Calculated properties

crystal	symmetry	system	method	remark	result	expt.
GeS	-	two-dimensional crystal, lattice parameters set to SnS values	LDA	-	ionization energy 5.47 eV	-
tetragonal NbTe₄	P4/mcc	-	PET-OMat-S (machine-learned potential)	-	elastic constant C44 10.57 GPa	-
Sn2S3Se	Imm2	+1.5% biaxial strain in the (001) plane	r²SCAN	-	lattice constant a 7.536 Å; lattice constant b 7.638 Å; lattice constant c 10.40 Å; density 4.576 g/cm³; mean distance to the nearest neighbour 2.591 Å; shortest distance from Sn to its first shell of neighbours 2.564 Å	-
rhombohedral ordered AlAs₀.₅P₀.₅	R3m	-	PBEsol	-	lowest optical phonon at the zone centre (negative if imaginary) 61.47 cm⁻¹; mean electronic relative permittivity 8.905; long-wavelength refractive index (mean over directions) 2.984; birefringence (extraordinary less ordinary index) -0.005	-
orthorhombic SnGeSeTe	Pmn2₁	+1.5% (010) biaxial strain	vdW-DF-C09	-	hole mass (harmonic mean over directions) 0.242 m_e	-
tetragonal ordered Hf₀.₅Ti₀.₅O₂	I4̄m2	-	PBE	-	energy of formation -3.24 eV/atom	HfTiO4 (orthorhombic alpha-PbO2 type, disordered, Pbcn): formation enthalpy -2034 kJ/mol (powder, 298 K, oxide-melt solution calorimetry with tabulated oxide enthalpies)
VOBr	-	two-dimensional crystal, uniaxial Δa/a_0 = +4% at fixed transverse dimensions, with a the shortest lattice vector	PBEsol	-	net moment 0.67 μB/atom	-
SnCd2Se2Te	P-3m1	-	SevenNet-l3i5 (machine-learned potential)	-	energy of formation -0.39 eV/atom	-
monoclinic FeAsS	P2₁/c	-0.75% (001) biaxial strain	PBEsol	doubtful	hole mass (harmonic mean over directions) 1.730 m_e	-
trigonal ordered Ge₀.₇₅Si₀.₂₅	P3̄m1	uniaxial strain ∥ [0001]: +1.6%	RPBE	-	energy relative to the unstrained cell 2.453 meV/atom; uniaxial stress, positive in tension 2.043 GPa	-
Sc2InN3	C2/m	+1.5% uniaxial strain along [001], other dimensions held	PBEsol	-	calculated smallest direct gap 1.226 eV	-
CsCl-type RhAl	-	-	revPBE	-	volume 13.7 Å³/atom	-
Al2AsSb	P-4m2	-	PBE	-	lowest optical phonon at the zone centre (negative if imaginary) 78.91 cm⁻¹	-
Li4H3O3I	P21/m	-	PBE	-	static permittivity 5.1	-
monoclinic Hf₂Ta₃NbC₆	Pm	-	r²SCAN	-	density of states within about 0.4 eV of the Fermi level 0.264 states/eV per atom	-
orthorhombic Pt₂PdSi	Pmc2₁	-	PET-OMAD-S (machine-learned potential)	doubtful: the cell's symmetry or starting geometry may have kept it from a lower structure	lowest optical phonon at the zone centre (negative if imaginary) 34.49 cm⁻¹	-
monoclinic SnCSi₂O₈	C2	-	PBE	without LO-TO splitting	top optical phonon 1140 cm-1	-
monoclinic Hf₄S₆TeSe	Pm	-	LDA	-	density of states within about 0.4 eV of the Fermi level 0.106 states/eV per atom	-
monoclinic MgAl	P2/m	-	PBE	-	calculated band gap 0.00 eV	MgAl (phase not stated): band gap 0 eV (metallic, no gap)
trigonal NbWS₃Se	P3m1	-2.4% (0001) biaxial strain	PBE+D3(BJ)	-	volume 17.7 Å³/atom	-
trigonal TiO₂	P3₂21	-	r²SCAN	-	energy of formation -3.19 eV/atom	TiO2 (P42/mnm): formation enthalpy -943.9 kJ/mol (298 K, CODATA review of thermochemical data)
rhombohedral Ag₄AsCl	R3̄m	-	PBEsol	-	density 7.843 g/cm³; mean distance to the nearest neighbour 2.654 Å; lattice constant a 4.628 Å; lattice constant c 18.56 Å; mean distance from the Cl site to its 2 nearest neighbours 2.719 Å	-
trigonal ordered CdS₀.₅Se₀.₅	P3m1	-	HSE06@PBE	-	calculated smallest direct gap 1.454 eV	-
Ti2CoSi	F-43m	-	RPBE	-	energy of formation -0.34 eV/atom	-
w-BN	P63mc	+1.5% biaxial strain in the (10-10) plane	PET-OMat-S (machine-learned potential)	-	volume 6.1 Å³/atom	unstrained BN (F-43m): volume 5.91 Å³/atom (diffraction)
tetragonal NiRu	P4/mmm	lattice parameters set to NiFe values	revPBE	-	density of states within about 0.2 eV of the Fermi level 1.116 states/eV per atom; mean Fermi velocity 4.379 10⁵ m/s; largest spin moment on one atom 0.000 μB	-
trigonal ordered In₀.₇₅Ga₀.₂₅Te	P3m1	-	PBE0@PBE	-	calculated band gap 1.24 eV	-
trigonal CoAg₂Al₅	P3̄m1	uniaxial strain ∥ [0001]: -0.8%	PBE	-	volume 15.6 Å³/atom	-
Ca2NH	P-3m1	-3% uniaxial strain along [0001]	PBE	-	calculated smallest direct gap 1.792 eV	-
trigonal Ba₂SbNbTe₆	P3̄m1	-	PBEsol	-	density 6.225 g/cm³; mean distance to the nearest neighbour 3.021 Å; lattice constant a 7.540 Å; lattice constant c 6.800 Å; mean distance from the Te site to its 2 nearest neighbours 2.885 Å	-
trigonal HfAsI	P3m1	+1% (0001) biaxial strain	PBE+D3(BJ)	-	calculated smallest direct gap 1.781 eV	-
cubic ordered AlSb₀.₇₅P₀.₂₅	P4̄3m	uniaxial strain ∥ [111]: +2%	HSE06@PBE	-	calculated band gap 1.33 eV	-